Computed values

formula & symmetry & system & functional & average volume per atom [Å³/atom] & experiment \\
\hline
rhombohedral Pb$_3$Zn$_2$Se$_5$ & R3m & - & r²SCAN+rVV10 & 27.1 & - \\
B19 TiAu & Pmma & +0.5% (001) biaxial strain & EAM (force field) & 18.0 & unstrained TiAu (Pm-3m): volume 17.23 Å³/atom (diffraction) \\